{"compound": "ordered Mg0.5Zn0.5BeTe2", "space_group": "Pc", "method": "a search for surface states (r2SCAN+rVV10)", "remark": "may differ on a face or cut of like energy", "calculated total in-gap energy width of surface states [eV]": 0.00, "calculated extension of filled surface states into the gap from the valence band edge [eV]": 0.00, "calculated in-gap extent of unoccupied surface states below the bulk CBM [eV]": 0.00}
{"compound": "NbMnSi", "space_group": "Pnma", "method": "r²SCAN", "mean atomic volume [A^3/atom]": 14.1, "experimental value": "NbMnSi (P-62m): volume = 14.07 Å³/atom (diffraction)"}
{"compound": "Ca3P2", "space_group": "C2/m", "method": "r²SCAN", "mean atomic volume [A^3/atom]": 27.2}
{"compound": "BaYPd2", "space_group": "Pmmn", "method": "r²SCAN", "theoretical density [g/cm3]": 6.75, "formation energy with respect to competing phases [meV per atom]": 43, "E_coh [eV/atom]": 4.30, "N(E_F) [per eV per atom]": 0.68}
{"compound": "Re6C2N", "space_group": "Cmcm", "system": "(010) surface", "method": "r²SCAN", "surface formation energy [J/m²]": 3.72}
{"compound": "Ti10O19", "space_group": "P-1", "method": "r²SCAN", "shear modulus [GPa]": 99, "Young's modulus [GPa]": 257}
{"compound": "Ba3Pb6Te2Se7", "space_group": "P-31m", "method": "r2SCAN+rVV10", "ionisation energy of a hydrogen-like donor [meV]": 1.2, "effective Bohr radius of a hydrogenic donor [angstrom]": 104.6, "ε_static (point-charge screening)": 62.3}
{"compound": "CoNi", "space_group": "Pmma", "system": "(100) surface, slab: large", "method": "r²SCAN", "H2O adsorption energy using the regularized-restored SCAN (r²SCAN) functional [eV]": -0.43, "NH3 adsorption energy using the regularized-restored SCAN (r²SCAN) functional [eV]": -0.80, "r2SCAN adsorption energy difference (H2O minus NH3) [eV]": 0.37}
{"compound": "Ge2As2O7", "space_group": "P-1", "method": "r²SCAN", "net magnetic moment μ [Bohr magnetons per atom]": 0.00}
{"compound": "VGeSi", "space_group": "P3_212", "method": "r²SCAN", "average energy of a set of vacancies [eV]": 1.39}
{"compound": "Pb16PdZr4Ti11O48", "space_group": "Fmm2", "method": "r2SCANh", "calculated electronic band gap [eV]": 2.32}
{"compound": "Cu2BeGeS4", "space_group": "I-4", "method": "r²SCAN", "bulk modulus B_0 [GPa]": 89}
{"compound": "(010) ScNiAl2 surface", "space_group": "Cmcm", "system": "ISPIN = 1", "method": "r²SCAN", "electron work function [eV]": 3.20}
{"compound": "Li2La3C", "space_group": "I4/mmm", "method": "r²SCAN", "remark": "the magnetic order is undecided", "maximum magnetic moment on an individual atom [μB]": 0.09, "saturation magnetisation μ_0M_s [T]": 0.08, "magnitude of the spin polarization at the Fermi level [%]": 27}
{"compound": "Pa4N5Te3", "space_group": "Cmcm", "method": "r²SCAN", "mean atomic volume [A^3/atom]": 20.2}
{"compound": "(20-1) In2SbSe2 surface", "space_group": "C2/m", "method": "r2SCAN+rVV10", "ionization potential (IP) [eV]": 5.76}